Simulation summary

hafnium mercury nitride Hf2Hg2N (P-3m1, No. 164), (01-12) surface
functional: r2SCAN
WF: 3.86 eV

La2TiO5 (Pnma)
functional: r2SCAN
cell volume per atom: 15.5 Å^3/atom
experiment: volume = 15.46 Å³/atom (293 K, diffraction)

Mn-Co-Ga compound MnCo2Ga3 (P-3m1, No. 164)
functional: r2SCAN
density ρ: 8.47 g/cm^3
cohesion energy: 3.67 eV per atom
density of states at the Fermi level: 0.39 per eV per atom

Fe-Co-Au compound Fe2CoAu (P4/nmm, No. 129)
functional: r2SCAN
calculated band-gap energy: 0.00 eV

calcite-type InBO3 (R-3c, No. 167), carriers: electrons
functional: HSE06 with spin-orbit coupling where it matters, over all directions
electron effective mass: 0.46 m_e

potassium tungsten oxide KWO3 (P6_3/mmc, No. 194), (10-12) surface
functional: r2SCAN+rVV10
surface formation energy: 1.29 J m-2

Sr5MgAl2B6O18 (R-3, No. 148)
functional: DD-r2SCANH with spin-orbit coupling
energy by which the lowest direct gap exceeds the band gap with the DD-r2SCANH functional: 0.00 eV

barium aluminum sulfide Ba2Al2S5 (C2/c, No. 15)
functional: HSE06
cell volume per atom: 26.3 Å^3/atom

TlB3O5 (C2/c)
functional: r2SCAN
density ρ: 5.37 g/cm^3
decomposition energy ΔE_d (compound minus competing phases): -4 meV per atom
cohesion energy: 6.21 eV per atom

Ba5Ge2Te2 (Cmce)
functional: r2SCAN
bulk modulus K: 30 GPa

magnesium cobalt oxide Mg7Co2O9 (Fm-3m, No. 225), species: O2
functional: r2SCAN+U
decomposition energy per O2 released: 5.00 eV per molecule
mass loss as O2 in the first decomposition step: 7.4 %

iridium sulfide IrS2 (P-1, No. 2), (01-1) surface
functional: r2SCAN
surface formation energy: 0.13 J m-2